Simulation summary

Mn2FeCo (P4mm), biaxially strained by +0.75% in the (110) plane by PW91 -> total magnetic moment per atom 1.70 μB/atom
YScB2O6 (R-3), +3% biaxial strain in the (0001) plane by DFT (PBE) -> atomic volume 11.4 A^3/atom
ordered Sb2Se1.5Te1.5, isolated sheet, biaxial strain ε∥ = +3% by DFT (r2SCAN) (remark: doubtful) -> electron affinity 4.59 eV
ordered Mg0.5Zn0.5O (P3m1), -3% [0001] uniaxial strain by HSE06@PBE -> calculated Eg (direct) 3.530 eV [observed: Mg0.5Zn0.5O (alloy, P63mc): band gap = 4.5 eV (film)]
lithium cesium chromate (F-43m), biaxially strained by -1.5% in the (111) plane by PET-MAD-S 1.6 (machine-learned potential) (remark: without LO-TO splitting) -> highest optical phonon frequency at Γ 933 1/cm
diantimony trisulfide (Immm) by DFT (PBEsol) -> atomic volume 22.0 A^3/atom [observed: Sb2S3 (Pnma): volume = 24.25 Å³/atom (173 K, diffraction)]
GaScO3 (R3m) by WC -> electron effective mass 0.28 m0
In2AlAs3 (I-4m2), -2.4% biaxial strain in the (110) plane by DFT (PBE) (remark: without LO-TO splitting) -> highest optical phonon frequency at Γ 337 1/cm